| crystal | symmetry | functional | atomic volume [Å3/atom] | expt. |
|---|---|---|---|---|
| hexagonal HfCoGa | P-62m, hexagonal | r²SCAN | 15 | - |
| tetragonal KNi2Ge2 | I4/mmm, tetragonal | r²SCAN | 20 | - |
| hexagonal Al3BC | P6_3/mmc, hexagonal | r²SCAN | 12 | - |
| orthorhombic CuPS | Pnma, orthorhombic | r2SCAN+rVV10 | 17 | - |
| tetragonal ScIrAl5 | P4/mmm, tetragonal | r²SCAN | 17 | - |
| orthorhombic Cs10TaAsS8Cl4 | Imm2, orthorhombic | HSEsol | 39 | - |
| monoclinic Ba2Be2P3 | C2/m, monoclinic | r2SCAN+rVV10 | 23 | - |
| orthorhombic K2MoS4 | Pnma, orthorhombic | r²SCAN | 28 | volume = 27.52 Å³/atom (153 K, diffraction) |
| orthorhombic MgSO4 | Pnma, orthorhombic | r²SCAN | 11 | volume = 11.39 Å³/atom (300 K, diffraction) |
| rhombohedral Ti2Ta2NbC5 | R3m, rhombohedral | r²SCAN | 11 | - |
| Mn2ScO5 | Cmcm | r²SCAN | 11 | - |
| tetragonal PrSF | P4/nmm, tetragonal | r2SCAN+rVV10 | 18 | volume = 18.13 Å³/atom (diffraction) |
| tetragonal Sm5Bi4Te | I4/m, tetragonal | r2SCAN+rVV10 | 32 | - |
| LaCoN3 | C2/m | r²SCAN | 16 | - |
| tetragonal CeIn2Bi | P4/mmm, tetragonal | r²SCAN | 28 | - |
| rhombohedral Ba2PdZn | R3m, rhombohedral | r2SCAN+rVV10 | 37 | - |
| bixbyite In2O3 | Ia-3 | r2SCAN+rVV10 | 13 | volume = 12.94 Å³/atom (diffraction) |
| gamma-Bi2WO6 | - | r²SCAN | 14 | volume = 13.53 Å³/atom (296 K, diffraction) |
| MnIr2 | Cm | r²SCAN | 14 | - |
| trigonal Ni7RuO16 | P-3m1, trigonal | r2SCAN+U+rVV10 | 10 | - |
| Co2GaGe2 | P-3m1 | revTPSS | 13 | - |
| monoclinic Y4Mg3Rh2 | P2/m, monoclinic | r²SCAN | 25 | - |
| triclinic Fe15Pt40As | P1, triclinic | r²SCAN | 15 | - |
| BaAl4Se7 | Pmn21 | r²SCAN | 27 | BaAl4Se7 (Pc): volume = 25.32 Å³/atom (93 K, diffraction) |
| orthorhombic BaSc2Te4 | Pnma, orthorhombic | r2SCAN+rVV10 | 32 | - |
| V4IrC2 | Cmcm | r²SCAN | 11 | - |
| cubic Ca4Ta6O19 | I23, cubic | HSE06 | 14 | - |
| orthorhombic NbSi | Immm, orthorhombic | r²SCAN | 17 | - |
| cubic PdIn26N27 | F-43m, cubic | HSE06 | 15 | - |
| TmAsO4 | I41/amd | r²SCAN | 13 | - |
| NiAs-type AlP | - | r²SCAN | 16 | - |
| triclinic In17RhSe27 | P1, triclinic | r2SCAN+rVV10 | 26 | - |